Calculated properties

GGA-PBEsol gives NbCo6Ge3Si3 (P6mm) (+3% shear strain between [0001] and [1-100]) a computed bandgap energy of 0.00 eV.
GGA-PBEsol gives LiAg5Sn2 (Pm) a computed bandgap energy of 0.00 eV.
r²SCAN+rVV10 predicts that ZrTiSi2 (Pmmm) (at 12 GPa) has a computed bandgap energy of 0.00 eV.
non-SCC DFTB+LJ (tight binding) predicts that h-BN (P63/mmc) (-1.6% uniaxial strain along [1-100]) has a computed bandgap energy of 3.41 eV. Measurements on unstrained BN (hexagonal, P63/mmc) find a band gap of 5.8 eV (direct).
GGA-PBE predicts that WMoN₂ (P3̄m1) ((0001) plane strained biaxially by -1%) has a computed bandgap energy of 0.00 eV.
HSE06 predicts that ScAlO₃ (R3c) has a computed bandgap energy of 6.61 eV.
GGA-PBE predicts that Ga2AlSb3 (I-4m2) has a computed bandgap energy of 0.41 eV.
HSE06 gives Mg₄S₂SeTe (P3m1) a computed bandgap energy of 2.22 eV.
r²SCAN predicts that L12 NbRu₃ ((001) plane strained biaxially by -0.8%) has a computed bandgap energy of 0.00 eV. When unstrained NbRu3 (phase not stated) is measured, the band gap is 0 eV (a metal, no gap).
HSE06@PBE predicts that Cs2Ge2Br3I3 (Pmmm) (at 1.5 GPa) has a computed bandgap energy of 0.83 eV.
GGA-PBEsol predicts that Pb₂ZrSnO₆ (Amm2) ((100) plane strained biaxially by -2.25%) has a computed bandgap energy of 2.22 eV.
GGA-PBE predicts that PbZrO₃ (P4mm) ((001) plane strained biaxially by -0.75%) has a computed bandgap energy of 2.23 eV.
LDA gives In2PAs (P-4m2) (+4.5% uniaxial strain along [001], other dimensions held) a computed bandgap energy of 0.00 eV.
r²SCAN gives HfWSiPd (Pmmm) (using the HfWSiGe cell parameters) a computed bandgap energy of 0.00 eV.
GGA-PBEsol gives AgIn₂Sn₂ (I4mm) (-2.25% (001) biaxial strain, out-of-plane dimension fixed) a computed bandgap energy of 0.00 eV.
PBE+D3 predicts that AuAgTe4 (P2/c) has a computed bandgap energy of 0.00 eV. When it is measured, the band gap is 0 eV (metallic, no gap).
r²SCAN+rVV10 predicts that SrAg4AsSb (R3m) (-0.8% uniaxial strain along [0001]) has a computed bandgap energy of 0.00 eV.
rVV10 gives Sn7Si5 (P3m1) a computed bandgap energy of 0.00 eV.
optB86b-vdW predicts that WMoS₂Se₂ (P3m1) has a computed bandgap energy of 0.61 eV. As measured, WMoS2Se2 (alloy, P63/mmc) has an optical gap of 1.74 eV (nanostructure, UV-Vis absorbance).
HSE06 predicts that KScHf₂O₆ (Amm2) has a computed bandgap energy of 5.22 eV.
GGA-PBE predicts that Na₂Ag₂SeTe (P4mm) has a computed bandgap energy of 0.17 eV.
HSE06 gives SnTe (R3̄m) (using the GeTe cell parameters) a computed bandgap energy of 0.00 eV. Experimentally, unstrained SnTe (rock salt) has a band gap of 0.18 eV (300 K, direct).
GGA-PBE gives HfSiO₄ (I4̄m2) ((001) plane strained biaxially by +1.5%) a computed bandgap energy of 4.28 eV. In experiments on unstrained HfSiO4 (amorphous), the band gap is 6.0 eV.
RPBE predicts that KGaSe₂ (I4̄2d) ((001) plane strained biaxially by +0.8%) has a computed bandgap energy of 1.67 eV.